DFT results

r2SCAN+rVV10 with independent particles and r2SCAN+rVV10's gap predicts that galena (PbS) (at the r2SCAN+rVV10 geometry) (remark: at long wavelengths) has a n of 3.83 and a linear birefringence of 0.000. Measurements on it find a refractive index of 4.3 (galena, at 589 nm).
HSEsol predicts that tetragonal Ca12Al14O33 (space group #82) has a volume of 14.2 A^3/atom.
SCAN gives tetragonal OsO2 (space group #136) a unit-cell edge length a of 4.468 Å and a c lattice constant of 3.186 Å. In the lab, it shows a = 4.51, c = 3.19 Å (tetragonal).
PBE0 predicts that CsCl-type TlI (space group Pm-3m) (remark: too near zero to be told from an imaginary frequency) has a long-wavelength transverse optical (TO) phonon frequency of 19.5 cm⁻¹. In the lab, it shows a zone-centre TO phonon of 53 cm⁻¹ (CsCl type, infrared absorption).
PBE0 gives Be2(BO3)(OH) (space group Pbca) a unit-cell edge length a of 4.420 Å, a b of 9.829 Å and a c lattice constant of 12.183 Å. When it is measured, a = 4.43, b = 9.776, c = 12.194 Å (diffraction, on the paper's own axes).
PBEsol+U, on the crystal relaxed again in that predicts that inverse spinel NiFe2O4 (space group Imma) (remark: the highest polar mode's) has a long-wavelength transverse optical (TO) phonon frequency of 665 cm⁻¹.
LAK gives fcc Pd a volume of 16.3 A^3/atom. As measured, it has a volume of 14.75 Å³/atom (diffraction).
PBE gives chalcocyanite (CuSO4) a formation energy per atom of -1.03 eV/atom. In the lab, it shows a formation enthalpy of -770.37 kJ/mol (298.15 K).
MS2 gives hexagonal CdSe a computed min. direct gap of 0.96 eV. In experiments on it, the band gap is 1.7 eV (300 K).
PBEsol gives FeGe(OH)6 (space group P1) a Fe spin magnetic moment ms of 3.39 Bohr magnetons.
BEEF-vdW gives FeB-type LaSi a volume of 25.6 A^3/atom. Measurements on it find a volume of 25.16 Å³/atom (diffraction).
BEEF-vdW gives delafossite CuFeO2 (space group #166) (remark: without LO-TO splitting) a highest phonon wavenumber at q = 0 (without LO–TO splitting) of 614 cm⁻¹. Experimentally, it has a highest zone-centre phonon of 692 cm⁻¹ (delafossite 3R rhombohedral, single crystal, 300 K, polarized micro-Raman).
r2SCAN+rVV10 gives ThMn12-type TiBe12 a unit-cell edge length a of 7.317 Å and a c lattice constant of 4.149 Å. When it is measured, a = 7.35 Å (Mn12Th type).
AM05 gives farringtonite Mg3(PO4)2 (space group P21/c) a unit-cell edge length a of 5.098 Å, a b of 8.297 Å, a c lattice constant of 8.909 Å and a crystallographic angle β of 120.62 °. When it is measured, a = 5.079 Å (298 K, powder XRD, on the paper's own axes).
r2SCAN gives Mn2Al3Si3O11(OH)3 (space group P21/m) a compression modulus of 144 GPa.
vdW-DF2 predicts that zincblende MnS (remark: in its own antiferromagnetic order) has a magnetic moment per atom of 0.00 μB/atom.
vdW-DF-cx gives α-MnAs a formation energy per atom of -0.24 eV/atom. In experiments on it, the formation enthalpy is -56.91 kJ/mol (powder).
revPBE+D3 predicts that modified-fluorite RuO2 has a Ru spin magnetic moment ms of 0.00 Bohr magnetons.
r2SCAN+D3 predicts that half-Heusler TiPtSn (space group #216) has a unit-cell edge length a of 6.160 Å. Measurements on it find a = 6.16 Å (diffraction).
revPBE+D3 predicts that Nb2AlC MAX phase (remark: the same as without the splitting, since it is a metal in revPBE+D3) has a highest phonon frequency as q → 0 including the nonanalytic term of 662 cm⁻¹.
LDA gives rhombohedral LiCa3OsO6 (space group #167) a formation energy per atom of -2.62 eV/atom.
HSE06+D3 gives tetragonal HoAu2 (space group #139) a formation energy per atom of -0.93 eV/atom.
revPBE+D3 predicts that α-GeS (remark: D3 may have made this false; of the electrons alone, at long wavelengths) has a n of 3.47 and a linear birefringence of 0.115. Measurements on it find a refractive index of 3.48 (at 589 nm).
RPBE gives B27 FeB a unit-cell edge length a of 5.461 Å, a b of 2.958 Å and a c lattice constant of 4.019 Å. In the lab, FeB (Pnma) shows a = 5.51, b = 2.95, c = 4.06 Å (powder, room-temperature XRD, on the paper's own axes).
MS2 gives C15 ZrMo2 (space group #227) a c33 of 268 GPa, a c44 of 68.0 GPa and a c66 of 68.0 GPa.
rev-vdW-DF2 gives gamma-Ni31Si12 a formation energy per atom of -0.48 eV/atom. In experiments on Ni31Si12 (P321), the formation enthalpy is -1850 kJ/mol.
BLYP predicts that tetragonal spinel ZnMn2O4 has a unit-cell edge length a of 5.786 Å and a c lattice constant of 9.606 Å. As measured, ZnMn2O4 (I41/amd) has a = 8.077 Å (tetragonally distorted spinel).
HSE06 predicts that cubic SiB6 has a computed band gap of 0.48 eV. In experiments on SiB6 (Pnnm), the band gap is 0.5 eV (approximate).
HSEsol gives spinel MnFe2O4 (remark: of the electrons alone, at long wavelengths) a n of 2.35 and a linear birefringence of 0.000. In experiments on MnFe2O4 (Fd-3m), the refractive index is 2.3 (jacobsite, at 589 nm).
AM05 predicts that tetragonal Nb5Si3 (space group #140) has a formation energy per atom of -0.77 eV/atom. As measured, it has a formation enthalpy of -486 kJ/mol (298 K).
HSE06 predicts that layered perovskite Nd2Ti2O7 (remark: of the electrons alone, at long wavelengths) has a n of 2.16 and a linear birefringence of 0.0878.
r2SCAN predicts that rock-salt LiBr (space group Fm-3m) has a volume of 20.6 A^3/atom. Experimentally, LiBr (Fm-3m) has a volume of 20.81 Å³/atom (diffraction).